Computed values

Within Boltzmann equation in r²SCAN, CdAgTlTe3 (space group Cm, monoclinic) (remark: without scattering by electrons) is found to have a r2SCAN Boltzmann-transport lattice thermal conductivity anisotropy (highest/lowest direction) at 300 K of 1.15, a r2SCAN BTE phonon thermal conductivity κph in the direction of poorest heat conduction at 300 K of 1.64 W m-1 K-1 and a r²SCAN-calculated mean κph at 300 K of 1.78 W m-1 K-1. Within Boltzmann equation in r²SCAN, Gd3YO6 (space group R-3) (remark: without scattering by spins) is found to have a r2SCAN Boltzmann-transport lattice thermal conductivity anisotropy (highest/lowest direction) at 300 K of 1.10, a r2SCAN BTE phonon thermal conductivity κph in the direction of poorest heat conduction at 300 K of 9.52 W m-1 K-1 and a directionally averaged lattice thermal conductivity κL at 300 K from the r2SCAN phonon BTE of 10.13 W m-1 K-1. Within Boltzmann equation in r²SCAN+rVV10, In2CuAsSe2 (space group I-4m2, tetragonal) (remark: without scattering by electrons) is found to have a r2SCAN Boltzmann-transport lattice thermal conductivity anisotropy (highest/lowest direction) at 300 K of 1.42, a r2SCAN BTE phonon thermal conductivity κph in the direction of poorest heat conduction at 300 K of 5.87 W m-1 K-1 and a direction-averaged lattice thermal conductivity κL at 300 K from dispersion-corrected r2SCAN of 7.5 W m-1 K-1. antiperovskite Ca3SnO (space group Pm-3m) was studied in Boltzmann equation in r²SCAN, where its r2SCAN Boltzmann-transport lattice thermal conductivity anisotropy (highest/lowest direction) at 300 K equals 1.00, its r2SCAN BTE phonon thermal conductivity κph in the direction of poorest heat conduction at 300 K equals 6.95 W m-1 K-1, its mean relative phonon linewidth at 300 K (r2SCAN) equals 1.5 % and its directionally averaged lattice thermal conductivity κL at 300 K from the r2SCAN phonon BTE equals 6.95 W m-1 K-1. Experimentally, Ca3SnO (Pm-3m) has a thermal conductivity of 1.7 W/(m K) (polycrystal, doped, 290 K, four-contact measurement). antifluorite dimagnesium germanide (space group Fm-3m, cubic) was studied in Boltzmann equation in r²SCAN, where its r2SCAN Boltzmann-transport lattice thermal conductivity anisotropy (highest/lowest direction) at 300 K equals 1.00, its r2SCAN BTE phonon thermal conductivity κph in the direction of poorest heat conduction at 300 K equals 10.11 W m-1 K-1, its mean relative phonon linewidth at 300 K (r2SCAN) equals 1.1 % and its directionally averaged lattice thermal conductivity κL at 300 K from the r2SCAN phonon BTE equals 10.11 W m-1 K-1. Measurements on it find a thermal conductivity of 0.0628 W/(cm K). Within Boltzmann equation in r²SCAN+rVV10, Sc4GeTe4 (space group C2/m, monoclinic) (remark: without scattering by electrons) is found to have a r2SCAN Boltzmann-transport lattice thermal conductivity anisotropy (highest/lowest direction) at 300 K of 1.59, a r2SCAN BTE phonon thermal conductivity κph in the direction of poorest heat conduction at 300 K of 4.41 W m-1 K-1 and a direction-averaged lattice thermal conductivity κL at 300 K from dispersion-corrected r2SCAN of 5.27 W m-1 K-1. Within Boltzmann equation in r²SCAN, MnAsO4 (space group P21/c) (remark: without scattering by spins) is found to have a r2SCAN Boltzmann-transport lattice thermal conductivity anisotropy (highest/lowest direction) at 300 K of 2.01, a κ_lat along the lowest-conductivity axis (T = 300 K, r²SCAN) of 2.46 W m-1 K-1 and a directionally averaged lattice thermal conductivity κL at 300 K from the r2SCAN phonon BTE of 3.80 W m-1 K-1. FeMn3S6 (space group R-3, rhombohedral) was studied in Boltzmann equation in r²SCAN+rVV10 (remark: without scattering by electrons or spins; metallic, and in good metals electrons carry most of the heat; the lattice part leaves out scattering by electrons, so may be too high), where its r2SCAN Boltzmann-transport lattice thermal conductivity anisotropy (highest/lowest direction) at 300 K equals 1.37, its r2SCAN BTE phonon thermal conductivity κph in the direction of poorest heat conduction at 300 K equals 1.88 W m-1 K-1 and its directionally averaged lattice thermal conductivity κL at 300 K from the r2SCAN phonon BTE equals 2.34 W m-1 K-1. Within Boltzmann equation in r²SCAN, NiWO4 (space group P2/c) (remark: without scattering by spins) is found to have a r2SCAN Boltzmann-transport lattice thermal conductivity anisotropy (highest/lowest direction) at 300 K of 1.73, a r2SCAN BTE phonon thermal conductivity κph in the direction of poorest heat conduction at 300 K of 7.06 W m-1 K-1 and a directionally averaged lattice thermal conductivity κL at 300 K from the r2SCAN phonon BTE of 9.28 W m-1 K-1. Within Boltzmann equation in r²SCAN, stannite Cu2ZnGeSe4 (space group I-42m) (remark: without scattering by electrons) is found to have a r2SCAN Boltzmann-transport lattice thermal conductivity anisotropy (highest/lowest direction) at 300 K of 1.15, a r2SCAN BTE phonon thermal conductivity κph in the direction of poorest heat conduction at 300 K of 6.29 W m-1 K-1 and a r²SCAN-calculated mean κph at 300 K of 6.92 W m-1 K-1. Experimentally, Cu2ZnGeSe4 (phase not stated) has a thermal conductivity of 3.21 W/(m K) (300 K). Al8SbAs7 (space group F-43m) was studied in Boltzmann equation in r²SCAN, where its r2SCAN Boltzmann-transport lattice thermal conductivity anisotropy (highest/lowest direction) at 300 K equals 1.00, its r2SCAN BTE phonon thermal conductivity κph in the direction of poorest heat conduction at 300 K equals 57.19 W m-1 K-1, its average relative linewidth ⟨Γ/ω⟩ at 300 K from the r2SCAN phonon Boltzmann equation equals 0.30 %, its directionally averaged lattice thermal conductivity κL at 300 K from the r2SCAN phonon BTE equals 57.19 W m-1 K-1 and its isotropically averaged lattice contribution to the thermal conductivity for a crystallite size of 20 nm at 300 K (DFT, r2SCAN) equals 6.27 W m-1 K-1. AlInAg2Te4 (space group I-4, tetragonal) was studied in Boltzmann equation in r²SCAN+rVV10, where its r2SCAN Boltzmann-transport lattice thermal conductivity anisotropy (highest/lowest direction) at 300 K equals 1.08, its r2SCAN BTE phonon thermal conductivity κph in the direction of poorest heat conduction at 300 K equals 1.38 W m-1 K-1, its mode-averaged phonon linewidth normalized by frequency at 300 K in r2SCAN with van der Waals corrections equals 3.8 % and its directionally averaged lattice thermal conductivity κL at 300 K from the r2SCAN phonon BTE equals 1.45 W m-1 K-1. CrScMgS4 (space group Imma, orthorhombic) was studied in Boltzmann equation in r²SCAN (remark: without scattering by spins), where its r2SCAN Boltzmann-transport lattice thermal conductivity anisotropy (highest/lowest direction) at 300 K equals 1.07, its r2SCAN BTE phonon thermal conductivity κph in the direction of poorest heat conduction at 300 K equals 13.09 W m-1 K-1 and its directionally averaged lattice thermal conductivity κL at 300 K from the r2SCAN phonon BTE equals 13.42 W m-1 K-1. Mg5ZnO6 (space group C2/m) was studied in Boltzmann equation in r²SCAN, where its r2SCAN Boltzmann-transport lattice thermal conductivity anisotropy (highest/lowest direction) at 300 K equals 1.11, its r2SCAN BTE phonon thermal conductivity κph in the direction of poorest heat conduction at 300 K equals 17.41 W m-1 K-1, its average relative linewidth ⟨Γ/ω⟩ at 300 K from the r2SCAN phonon Boltzmann equation equals 1.24 % and its r²SCAN-calculated mean κph at 300 K equals 18.2 W m-1 K-1. Within Boltzmann equation in r²SCAN+rVV10, ZnMg2Te3 (space group Cc, monoclinic) is found to have a r2SCAN Boltzmann-transport lattice thermal conductivity anisotropy (highest/lowest direction) at 300 K of 1.13, a r2SCAN BTE phonon thermal conductivity κph in the direction of poorest heat conduction at 300 K of 9.45 W m-1 K-1, an average relative linewidth ⟨Γ/ω⟩ at 300 K from the r2SCAN phonon Boltzmann equation of 0.95 % and a directionally averaged lattice thermal conductivity κL at 300 K from the r2SCAN phonon BTE of 9.98 W m-1 K-1. CuPtF6 (space group P-1) was studied in Boltzmann equation in r²SCAN (remark: without scattering by spins), where its r2SCAN Boltzmann-transport lattice thermal conductivity anisotropy (highest/lowest direction) at 300 K equals 1.18, its r2SCAN BTE phonon thermal conductivity κph in the direction of poorest heat conduction at 300 K equals 2.91 W m-1 K-1 and its r²SCAN-calculated mean κph at 300 K equals 3.13 W m-1 K-1.